First-principles data

We ran AM05 on cubic Ag2CuSn [Fm-3m, #225] and found that its DOS near EF (about ±0.2 eV) is 0.221 states/eV per atom and its average band velocity magnitude at EF is 11.76 10⁵ m/s. When orthorhombic SrAsF [Cmcm, #63] is calculated with SevenNet-l3i5 (machine-learned potential) (remark: doubtful: it relaxed to a cell whose proportions differ from the given one's by over 8%), the formation energy per atom is -2.30 eV per atom. When EuOBr [P4/nmm] (+2.4% uniaxial strain along [001]) is calculated with r²SCAN+D3(BJ), the V/N is 20.9 Å³ per atom. Experimentally, unstrained EuOBr (P4/nmm) has a volume of 20.57 Å³/atom (diffraction). When tetragonal MnCo3Pd2Ni2 [P-4m2, #115] is calculated with LDA, the lowest zone-center optical phonon frequency (negative if imaginary) is 123.9 cm-1. When Sc2Mg3Ge [Pm] is calculated with PET-OMat-S (machine-learned potential) (remark: without LO-TO splitting), the maximum zone-center phonon frequency (no LO-TO splitting) is 270 cm-1. When tetragonal MnCuGa2 [P4/mmm, #123] is calculated with MACE-MPA-0 (machine-learned potential), the formation energy per atom is -0.08 eV per atom. We ran PBEsol on hexagonal CaCo3CuB [P6/mmm, #191] ((0001) plane strained biaxially by +0.75%) and found that its magnetic moment is 0.41 μB per atom. When trigonal Zn6S4SeTe [P3m1, #156] is calculated with PBEsol, the formation energy per atom is -0.69 eV per atom. We ran r2SCAN on rhombohedral Mg2YbWO6 [R3, #146] and found that its V/N is 11.0 Å³ per atom. We ran PBEsol on hexagonal NbAu2 [P6/mmm, #191] ((11-20) plane strained biaxially by -4.5%) and found that its V/N is 15.9 Å³ per atom. In experiments on unstrained NbAu2 (P6/mmm), the volume is 16.89 Å³/atom (diffraction). When cubic Rb2PdH6 [Fm-3m, #225] ((001) plane strained biaxially by +0.5%) is calculated with vdW-DF-C09 (remark: doubtful), the electron effective mass m* is 0.86 mₑ. We ran r²SCAN+rVV10 on Rh6NiCu [C2/m] and found that its magnetic moment is 0.26 μB per atom. We ran r2SCAN on geikielite (MgTiO3) [R-3, #148] and found that its V/N is 10.2 Å³ per atom. Measurements on MgTiO3 (R-3) find a volume of 10.26 Å³/atom (diffraction). When monoclinic Ti3Ni3PtSb4 [Cm, #8] is calculated with SevenNet-0 (machine-learned potential), the formation energy per atom is -0.61 eV per atom. When orthorhombic Al5GaP5As [Pmm2, #25] is calculated with SCAN+rVV10, the calculated energy band gap is 1.72 eV. We ran PBEsol on rhombohedral Na4SrAs2 [R-3m, #166] and found that its formation energy per atom is -0.56 eV per atom. We ran r²SCAN+D3(BJ) on monoclinic PdNb2S6 [C2/m, #12] (external pressure of 1 GPa) and found that its unit cell dimension a is 11.60 Å, its unit cell dimension b is 3.265 Å, its lattice constant c is 9.852 Å, its theoretical density is 4.755 g/cm^3, its mean nearest-neighbor separation is 2.395 Å and its minimum first-shell distance around S is 2.323 Å. When monoclinic BaPbTiSe4 [P2_1/m, #11] is calculated with r2SCAN, the formation energy per atom is -1.42 eV per atom. We ran r2SCAN on Sr2NiPdS4 [C2/m] (on the lattice of Sr2NiPdSe4) and found that its mean nearest-neighbor separation is 2.488 Å and its mean S-site bond distance (CN = 2) is 2.317 Å. When monoclinic Ni3Pt2Ag [Cm, #8] is calculated with PBEsol, the V/N is 13.2 Å³ per atom. We ran PBEsol on Sr3C [Cmme] (at 1 GPa) and found that its V/N is 32.4 Å³ per atom. We ran PBEsol on orthorhombic Sn3GeO8 [Pmmm, #47] ((010)-plane biaxial strain: +1%, cell clamped out of plane) and found that its hole conductivity effective mass (directional harmonic mean) is 1.566 mₑ, its ΔE vs. the undeformed cell is 3.344 meV/atom and its average in-plane stress (tensile positive) is 5.057 GPa. We ran r²SCAN+D3(BJ) on Sc4Se3Te3 [R-3m] (+1.5% biaxial strain in the (0001) plane) and found that its hole conductivity effective mass (directional harmonic mean) is 0.348 mₑ, its ΔE vs. the undeformed cell is 3.750 meV/atom and its average in-plane stress (tensile positive) is 1.534 GPa. We ran PBEsol on rhombohedral Mo3Ru2Cu3 [R32, #155] and found that its formation energy per atom is 0.25 eV per atom. We ran PBEsol on hexagonal Ca3Ag3SbP2 [P-6, #174] (remark: doubtful) and found that its static εr is 33.1. When tetragonal TaMoRu3Co3 [P-4m2, #115] is calculated with PBEsol, the V/N is 12.8 Å³ per atom. We ran TM on tetragonal ScAuPd [P4/mmm, #123] and found that its formation energy per atom is -0.74 eV per atom. We ran rev-vdW-DF2 on monoclinic C2H6Hg [P2_1/c, #14] (external pressure of 0.5 GPa) and found that its electron effective mass m* is 0.84 mₑ. We ran HSE06 on trigonal NaLi2AcSb2 [P-3m1, #164] and found that its formation energy per atom is -0.98 eV per atom. We ran WC on tetragonal Hf2OsIn [P4/mmm, #123] (remark: doubtful) and found that its DOS near EF (about ±0.2 eV) is 0.680 states/eV per atom and its average band velocity magnitude at EF is 3.018 10⁵ m/s. When alpha-cristobalite GeO2 [P41212] (-1% uniaxial strain along [100]) is calculated with HSE06+BSE, the Eb (lowest direct exciton) is 0.980 eV and the real part of the complex refractive index at 589 nm with excitonic effects is 1.748. As measured, unstrained GeO2 (amorphous) has a refractive index of 1.607 (at 589 nm). When tetragonal Ba2OsN2 [I4/mmm, #139] is calculated with PBEsol, the K0 is 65 GPa.